Computed values

cubic rubidium lead bromide (with the lattice vectors of CsPbBr₃) was studied in r2SCAN, where its calculated electronic band gap equals 2.1 eV.
perovskite potassium nickel trifluoride was studied in PBEsol+U (remark: not the ground state), where its net spin moment equals 0.4 μ_B/atom.
Within PBEsol, hexagonal yttrium scandate in P6₃/mmc (+1.6% [11̄00] uniaxial strain) is found to have a mean atomic volume of 13 Å3/atom.
SmTe in P63/mmc (started as wurtzite) was studied in LDA, where its mean atomic volume equals 39 Å3/atom.
monoclinic In₂Al₅PAs₆ in Cm ([100], [010] shear strain component = +3.6%) was studied in r2SCAN, where its directionally averaged hole effective mass (harmonic mean) equals 0.262 m₀, its strain energy equals 3.139 meV/atom and its tangential stress equals 1.165 GPa.
Within PET-MAD-S 1.6 (machine-learned potential), hexagonal CaAl₂ in P6/mmm (initially P3̄m1) is found to have a mean atomic volume of 22 Å3/atom. When CaAl2 (Fd-3m) is measured, the volume is 21.49 Å³/atom (diffraction).
Within PBEsol, VAl in P-6m2 is found to have a cell length a of 2.732 Å, a lattice constant c of 4.375 Å, a density of 4.577 g/cm³, a mean NN distance of 2.697 Å, a shortest Al nearest-neighbour distance of 2.697 Å and a longest Al bond length in the first coordination shell of 2.732 Å.
Within PET-OMat-S (machine-learned potential), Sc3InAl2N6 in C2 (-3% uniaxial strain along [001]) is found to have a strain energy of 10.89 meV/atom and a stress along the uniaxial loading direction (positive for tension) of -11.08 GPa.
YRe2SiC in Cmcm (+1.5% uniaxial strain along [100], other dimensions held) was studied in PET-OMat-S (machine-learned potential), where its strain energy equals 2.910 meV/atom and its stress along the uniaxial loading direction (positive for tension) equals 3.932 GPa.
tetragonal CaSrSn₂O₆ in P4/mmm (P = 12 GPa) was studied in PBEsol (remark: doubtful), where its directionally averaged hole effective mass (harmonic mean) equals 0.945 m₀.
Within LDA, monoclinic TiNiGe₂Si₂ in C2 is found to have a density of electronic states g(E) within roughly 0.2 eV on either side of the Fermi level of 0.528 states/eV per atom.
monoclinic ZrHfMoSi₆ in P2 was studied in PBEsol, where its density equals 6.564 g/cm³, its mean NN distance equals 2.577 Å, its cell length a equals 4.810 Å, its b lattice parameter equals 6.664 Å, its lattice constant c equals 4.850 Å and its angle between the a and c axes of the conventional cell equals 119.6 °.
Within GW (G₀W₀@PBEsol), LiGaO2 in P4/mmm is found to have a calculated electronic band gap of 3.6 eV. In the lab, LiGaO2 (Pna21) shows a band gap of 5.6 eV (powder, optical band gap).
trigonal TiCrAlC in P3m1 was studied in r2SCAN, where its density of electronic states g(E) within roughly 0.4 eV on either side of the Fermi level equals 0.596 states/eV per atom.
Ni5Si3 in Cmmm was studied in PBEsol, where its density of electronic states g(E) within roughly 0.2 eV on either side of the Fermi level equals 0.443 states/eV per atom.
monoclinic Ta₂WC₃ in C2/m was studied in r2SCAN, where its mean atomic volume equals 11 Å3/atom.
Within vdW-DF-C09, trigonal In₆P₅As in P3m1 (remark: doubtful: the gap is so narrow that the bands may be inverted) is found to have an effective mass of electrons of 0.03 m₀.
Cu2Sb in P4/nmm (+1.5% biaxial strain in the (001) plane) was studied in WC, where its density of electronic states g(E) within roughly 0.2 eV on either side of the Fermi level equals 0.322 states/eV per atom.
A free-standing 2D crystal of Sn₃SSe₃Te₂ was studied in HSE06, where its calculated smallest direct gap equals 0.588 eV.
Within PBE, trigonal SrCa₂F₆ in P3̄m1 is found to have an effective mass of electrons of 0.54 m₀.
thiospinel CoNi₂S₄ in Fd3̄m was studied in PET-MAD-S 1.6 (machine-learned potential), where its mean atomic volume equals 14 Å3/atom.
tetragonal Sn₂PbSi in P4̄m2 (with the lattice vectors of Sn₂GeSi) was studied in r2SCAN, where its softest optical mode frequency at q = 0 (negative if unstable) equals -29.13 cm^-1.
orthorhombic ScNbH₂ in Pmmm (+0.8% [100] uniaxial strain) was studied in MACE-MPA-0 (machine-learned potential) (remark: without LO-TO splitting), where its top zone-centre optical mode equals 1343 cm^-1.
Within MACE-MPA-0 (machine-learned potential), rhombohedral ordered Si₀.₅Ge₀.₅ in R3̄m (biaxial ε_∥ = -1%, (112̄0) plane) is found to have a strain energy of 2.197 meV/atom and a mean in-plane stress σ_∥ (positive = tensile) of -1.637 GPa.
Within PBE, hexagonal SrAuBi in P6₃/mmc is found to have a mean atomic volume of 31 Å3/atom. In the lab, it shows a volume of 28.80 Å³/atom (diffraction).
orthorhombic YNiC₂ in Amm2 (biaxial ε_∥ = -3%, (001) plane) was studied in r2SCAN, where its calculated electronic band gap equals 0.0 eV.
Within PBEsol, Y2TaNbO8 in Immm is found to have an effective mass of electrons of 0.97 m₀.
Ba2InNbO6 in P4/mmm (+1% biaxial strain in the (001) plane, other dimensions held) was studied in PBE (remark: doubtful), where its directionally averaged hole effective mass (harmonic mean) equals 0.648 m₀.
Within PBE, tetragonal B₁₂PbSn in P4/mmm is found to have a mean atomic volume of 11 Å3/atom.
Within PBE, tetragonal Ge₂Sn in I4̄m2 is found to have a density of 5.242 g/cm³, a mean NN distance of 2.607 Å, a cell length a of 4.284 Å, a lattice constant c of 18.23 Å and a mean distance between the tin site and the 4 closest atoms of 2.664 Å.
Ga2AlN3 in Cc (-2% biaxial strain in the (001) plane) was studied in vdW-DF-cx, where its effective mass of electrons equals 0.21 m₀.
ZrPtS4 in P2/m was studied in PET-OMAD-S+D3(BJ) (machine-learned potential), where its bulk elastic modulus equals 53 GPa.